Formula  Symmetry  System  Theory  Remark  Result  measured
Sc3GeSe2  Immm  -  HSE12  -  computed band gap 0.00 eV  -
FeBi3O  Pm-3m  -  MACE-MPA-0 (machine-learned potential)  not the ground state; without LO-TO splitting  highest zone-center phonon 218 cm-1  -
Be3CdTe4  P-43m  -  LDA  -  computed band gap 1.91 eV  -
HfMnAu4  C2/m  -  r2SCAN+rVV10  -  formation energy -0.48 eV/atom  -
SnZrCu  P63mc  -  WC  doubtful: it includes the strain energy of another functional's geometry  formation energy -0.45 eV/atom  -
aluminum monoxycarbide  I-42d  uniaxial [100] strain of -1%  HSE06  -  computed band gap 2.85 eV  -
LiTaRuGe  F-43m  -  PBEsol  -  electron effective mass 0.37 m_e  -
Mg3Hf3Cu3Zn2In  Imm2  -  PET-MAD-S 1.6 (machine-learned potential)  -  formation energy -0.15 eV/atom  -
scandium aluminate  P21/m  (100) plane strained biaxially by +1.5%  rigid-ion Morse (force field)  -  energy relative to the unstrained cell 4.056 meV/atom; mean in-plane stress, positive in tension 3.685 GPa  -
Cu2Au3V  P4/mmm  lattice parameters set to VPd3Cu2 values  PBEsol  -  density of states within about 0.2 eV of the Fermi level 0.596 states/eV per atom; Drude plasma energy (mean over directions) 5.889 eV; Drude plasma energy (in the basal plane) 6.298 eV; Drude plasma energy (along c) 4.972 eV; resistivity times mean free path, ρλ (mean over directions) 8.111 10⁻¹⁶ Ω m²; resistivity times mean free path, ρλ (in the basal plane) 6.973 10⁻¹⁶ Ω m²  -
zinc telluride  P6422  uniaxial [1-100] strain of -2.4%  r2SCAN  -  mean transverse strain 0.641 %  -
Cs2MgI2Cl2  I4/mmm  -2.25% uniaxial strain along [100], other dimensions held  r2SCAN+D3(BJ)-ATM  -  energy relative to the unstrained cell 2.007 meV/atom; uniaxial stress, positive in tension -0.810 GPa  -
lithium metagermanate  Cmc21  -  mTASK  -  computed band gap 6.14 eV  optical gap = 6.0 eV
TiPbAg2S2Se2  C2  -  PET-MAD-S 1.6 (machine-learned potential)  -  lowest optical phonon at the zone centre (negative if imaginary) 29.27 cm⁻¹  -
BiGa2Rh4Nb4Sb  I-4  -  r2SCAN  without LO-TO splitting  highest zone-center phonon 247 cm-1  -
Hf3Rh  Fm-3m  -  PBEsol  without LO-TO splitting  highest zone-center phonon 130 cm-1  -
HfGeN2O  I4mm  lattice parameters set to HfZrN2O values  r2SCAN  -  density of states within about 0.2 eV of the Fermi level 0.059 states/eV per atom  -
SrCsH2F  P4/mmm  -  optB88-vdW  -  electron effective mass 0.46 m_e  -
ZnPt4Ca3  I4/mmm  -  r2SCAN  -  density of states within about 0.2 eV of the Fermi level 0.307 states/eV per atom  -
NaCs3Se  Pm-3m  -  PBEsol  -  volume 67.1 Å³/atom  -
SrGe2Br6  C2/m  -  rVV10  -  volume 32.2 Å³/atom  -
rhombohedral barium bismuthate  R-3  -  LDA  -  density of states within about 0.2 eV of the Fermi level 0.095 states/eV per atom  -
Sc3Sb2Se  Immm  -1.2% uniaxial strain along [100]  r2SCAN  -  volume 23.6 Å³/atom  -
Ba4SiGeS4Se4  Pm  +0.75% uniaxial strain along [010]  r2SCAN+D3(BJ)-ATM  -  volume 28.9 Å³/atom  -